DFT results

SG4 run on AgCuSi4As6 [Cm] finished: formation energy = 0.0 eV/atom
PBEsol run on rock-salt RbF, -2% uniaxial deformation along [110] finished: volume = 22 Å³/atom [experiment: unstrained RbF (Fm-3m): volume 22.43 Å³/atom (diffraction)]
r2SCAN+rVV10 run on ZnCdSr2O2S2 [P3m1] finished: formation energy = -2.0 eV/atom
r2SCAN run on Cd2Ca3AsP3 [Cm] finished: mean distance from the Cd site to its 4 nearest neighbours = 2.649 Å
PET-OMat-S (machine-learned potential) run on GaPd6Zr [Amm2] finished: shear modulus (Hill average) = 54.96 GPa, Young's modulus (Hill average) = 147.4 GPa, highest zone-centre vibration of the computed cell = 210.9 cm⁻¹, energy relative to the P4/mmm order = 14.47 meV/atom, Poisson's ratio (Hill average) = 0.341, longitudinal speed of sound in a polycrystal = 4.652 km/s
PBEsol run on Ca2Cu3AlGa4 [P-4m2] finished: volume = 18 Å³/atom
r2SCAN+D3(BJ) run on C24H16F4I2N2 [P-1] finished: hole mass (harmonic mean over directions) = 2.857 m_e
BEEF-vdW run on FeBe4Si [F-43m] finished: hole mass (harmonic mean over directions) = 1.697 m_e, shear modulus (Hill average) = 151.6 GPa, Young's modulus (Hill average) = 353.0 GPa, elastic constant C11 = 412.9 GPa, elastic constant C12 = 56.31 GPa
HSE06 run on BaMn2Sn2 [I4/mmm] finished: density of states within about 0.2 eV of the Fermi level = 0.123 states/eV per atom, largest spin moment on one atom = 4.541 μB
PBEsol run on Mg10N4SeS3 [P1] finished: bulk modulus = 86 GPa
HSE06 run on NaAg3HfS4 [P-43m] finished: lattice constant a = 6.142 Å, density = 4.683 g/cm³, mean distance to the nearest neighbour = 2.521 Å
PBEsol run on CoRu3Mn [I4mm] (remark: not the ground state) finished: volume = 12 Å³/atom
rev-vdW-DF2 run on Ti2NbMoS8 [Pmm2], -1% uniaxial strain along [100] finished: volume = 19 Å³/atom
rVV10 run on C34H44 [P-1] (remark: doubtful: the cell isn't fully relaxed) finished: hole mass (harmonic mean over directions) = 6.800 m_e
PBEsol run on Mo4AlTa3Nb8 [Pm-3m] finished: volume = 17 Å³/atom
PBEsol run on Mn3Si [Pm-3n] finished: formation energy = -0.3 eV/atom [experiment: Mn3Si (Fm-3m): formation enthalpy -114 kJ/mol (298 K)]